## Ti2V3Cr (R-3m)
HSE12s results
average volume per atom: 14 Å³ per atom

## Na$_{2}$LiPO$_{4}$ (I$\bar{4}$2m, #121)
r²SCAN results
calculated density: 2.528 g cm⁻³
avg. NN distance r$_{NN}$: 1.788 Å
lattice constant a: 4.462 Å
c-axis lattice parameter: 9.760 Å
mean Li-site bond distance (CN = 4): 2.088 Å

## MoPt2-type WPt$_{2}$, pressure: 12 GPa
LAK results
theoretical energy gap: 0.0 eV

## magnesium metastannate (P2$_{1}$/m, #11), -2.4% strain applied along the [010] axis
rigid-ion Morse (force field) results
remark: without LO-TO splitting
highest Γ-point phonon frequency: 786 1/cm

## beta-gallium(III) nitride, -1.2% isotropic strain within the (110) plane
r²SCAN results
average volume per atom: 11 Å³ per atom
lab value: unstrained GaN (P63mc): volume = 11.52 Å³/atom (diffraction)

## BaMgSiSn$_{2}$ (I$\bar{4}$m2, #119)
HSE results
average volume per atom: 29 Å³ per atom

## Y$_{3}$IrNi$_{2}$Al$_{3}$ (P$\bar{6}$2m, #189)
r²SCAN results
average volume per atom: 19 Å³ per atom

## TiPt$_{6}$Pd (P4/mmm, #123), +2% isotropic strain within the (001) plane
LAK results
average DOS within approximately ±0.2 eV of the Fermi level: 0.873 states/eV per atom

## LiSnNO (R3m, #160)
B1WC results
theoretical energy gap: 2.1 eV

## Sn$_{5}$Ge$_{4}$Si$_{3}$ (P3m1, #156)
GGA-PBEsol results
lowest q = 0 optical phonon frequency ν$_{opt}$ (minus sign if imaginary): 26.60 1/cm

## Ge4TeSSe6 (P3m1, trigonal)
r2SCAN+rVV10 results
average volume per atom: 23 Å³ per atom

## B$_{2}$NP (P3m1, #156)
HSE results
theoretical energy gap: 1.1 eV

## HgZn3Te4 (Amm2)
GGA-PBEsol results
lowest q = 0 optical phonon frequency ν$_{opt}$ (minus sign if imaginary): 23.38 1/cm

## nickel disulphide (Pa$\bar{3}$, #205), constrained to the AgS$_{2}$ lattice
PBEsol+DMFT results
theoretical energy gap: 0.0 eV
lab value: unstrained NiS2 (pyrite, Pa-3): band gap = 0.3 eV

## Cd$_{2}$HfO$_{4}$ (C2/m, #12)
GGA-PBEsol results
lowest q = 0 optical phonon frequency ν$_{opt}$ (minus sign if imaginary): 52.51 1/cm

## aluminium antimonide (P4$_{2}$/mnm, #136)
PET-OMat-S (machine-learned potential) results
remark: without LO-TO splitting
highest Γ-point phonon frequency: 320 1/cm
lab value: AlSb (F-43m): highest zone-centre phonon = 319 cm⁻¹ (infrared reststrahlen reflectivity)

## B1 scandium monosulphide, -0.75% strain applied along the [001] axis
SOGGA results
average volume per atom: 17 Å³ per atom
lab value: unstrained ScS (Fm-3m): volume = 17.23 Å³/atom (diffraction)

## Li$_{2}$ScTlS$_{2}$Se$_{2}$ (P1, #1)
LDA results
remark: doubtful: it includes the strain energy of another functional's geometry
E$_{mix}$ (ref. LiTlSSe and LiScSSe, both Cc): 8.660 meV per atom

## TaSeS (P2/m, #10)
SCAN+rVV10 results
remark: doubtful: it includes the strain energy of another functional's geometry
E$_{f}$: -1.0 eV per atom

## Ge$_{3}$Si$_{5}$ (R3m, #160), +0.8% strain applied along the [0001] axis
HSE results
average volume per atom: 21 Å³ per atom

## wurtzite-derived Zn$_{2}$PN$_{3}$, -1% isotropic strain within the (010) plane
GGA-PBEsol results
E(ε) − E(0): 2.363 meV per atom
half-trace of the in-plane stress tensor (compression negative): -3.663 GPa

## LaTaO4 (Cmc21), +2% uniaxial strain along [010]
CAM-B3LYP results
theoretical minimum direct band gap: 8.242 eV

## Ti$_{2}$Ag$_{5}$Au (Cmmm, #65)
HSE results
average DOS within approximately ±0.4 eV of the Fermi level: 0.308 states/eV per atom
spin polarization near the Fermi level: -9.68 %
maximum atom-resolved spin moment: 1.409 Bohr magnetons

## Mg3ZnGe2O8 (P-3m1)
GGA-PBEsol results
conduction-band effective mass: 0.32 mₑ

## Ti$_{2}$Ag (I4/mmm, #139)
rSCAN results
average DOS within approximately ±0.2 eV of the Fermi level: 0.612 states/eV per atom
mean Fermi velocity ⟨v$_{F}$⟩: 3.613 10⁵ m/s

## TiNi$_{2}$Al$_{3}$ (P$\bar{3}$m1, #164)
SevenNet-l3i5 (machine-learned potential) results
average volume per atom: 14 Å³ per atom

## SrAuGe$_{3}$ (I4mm, #107)
r2SCAN+rVV10 results
average DOS within approximately ±0.2 eV of the Fermi level: 0.227 states/eV per atom

## NbMoAl (Imma, #74)
r²SCAN results
resistivity ρ at 300 K: 50 uOhm cm

## Ga$_{5}$N$_{2}$As$_{2}$Sb (R3m, #160)
r²SCAN results
remark: without LO-TO splitting
highest Γ-point phonon frequency: 632 1/cm

## monoclinic zirconium(IV) molybdate (C2/c, #15), -0.75% strain applied along the [001] axis
HSE results
theoretical minimum direct band gap: 4.467 eV

## SrMg2Sn2 (I4/mmm)
r2SCAN-L results
average volume per atom: 28 Å³ per atom

## GeSi7 (Cmm2)
LDA results
remark: doubtful: it includes the strain energy of another functional's geometry
E$_{f}$: 0.1 eV per atom